Computed values

compound & symmetry & case & observed & theory & remark & result \\
\hline
Zn8SeTe7 & P3m1 & -2% equibiaxial strain in (10-10) & - & GW (G₀W₀@r2SCAN) & - & calculated minimum direct band gap 1.807 eV \\
ZnCd4In2S8 & I-4m2 & - & - & DFT-r2SCAN & - & average ε∞ 5.508; static refractive index n(0) averaged over directions 2.347 \\
Al3B4N7 & R3m & at 2.5 GPa & - & DFT-r2SCAN & - & lowest ω_opt(Γ) (< 0 if imaginary) 117.5 cm^-1; isotropic average of the lattice thermal conductivity tensor at room temperature 48.10 W/(m·K); 300 K lattice thermal conductivity (LTC) transverse to the c axis 49.23 W/(m·K); c-axis κ_lat at room temperature 45.85 W/(m·K); isotropic average of the lattice thermal conductivity tensor at room temperature in the absence of isotopic disorder 49.25 W/(m·K) \\
AgCuGa2Se4 & I-42m & - & - & DFT-PBEsol & - & Hill-averaged shear modulus GH 23.15 GPa; VRH Young's modulus 62.12 GPa; elastic constant C11 83.48 GPa; elastic constant C12 54.88 GPa; elastic constant C13 56.25 GPa; elastic constant C33 87.01 GPa \\
In3GaAs3Sb & Pm & - & - & DFT-PBEsol & - & lowest ω_opt(Γ) (< 0 if imaginary) 30.97 cm^-1 \\
NbAlC & P4/nmm & - & - & DFT-HSE06 & doubtful: it includes the strain energy of another functional's geometry & formation energy per atom -0.3 eV per atom \\
CdHf3N4 & Pm-3m & - & - & DFT-HSE06 & doubtful: it includes the strain energy of another functional's geometry & formation energy per atom -1.3 eV per atom \\
CsRbLiAlH6 & P3m1 & - & - & DFT-PBEsol & without LO-TO splitting & highest phonon wavenumber at q = 0 (without LO–TO splitting) 1438 cm^-1 \\
scheelite SrWO4 & - & +1.5% strain along the [110] axis, no transverse cell relaxation & unstrained SrWO4 (I41/a): refractive index = 1.8618 (at 589 nm, in the basal plane) & DFT-PBEsol & - & lowest ω_opt(Γ) (< 0 if imaginary) 70.81 cm^-1; average ε∞ 3.588; static refractive index n(0) averaged over directions 1.894 \\
HfZrS4 & P2/m & -2% uniaxial strain along [010] & - & HSE06+D3 & - & volume 23 A^3/atom \\
AlSiS & R-3m & +1.5% equibiaxial strain in (0001) & - & HSE06+D3(BJ) & - & calculated electronic band gap 1.9 eV \\
MnInAl & Pmmm & - & - & DFT-r2SCAN & - & volume 20 A^3/atom \\
Li3As & P63/mmc & - & volume = 16.27 Å³/atom (diffraction) & PET-OMAD-S (machine-learned potential) & - & volume 16 A^3/atom \\
TiSi3C4 & Amm2 & -1% equibiaxial strain in (001) & - & DFT-r2SCAN & - & strain energy 2.600 meV per atom; average in-plane stress (σxx + σyy)/2 (tensile > 0) -3.696 GPa \\
Cd3Mg2S4Te & R3m & - & - & DFT-HSE06 & - & calculated electronic band gap 1.4 eV \\
Cs2PoBr5Cl & I4mm & - & - & r2SCAN+rVV10 & doubtful: it includes the strain energy of another functional's geometry & formation energy per atom -1.6 eV per atom \\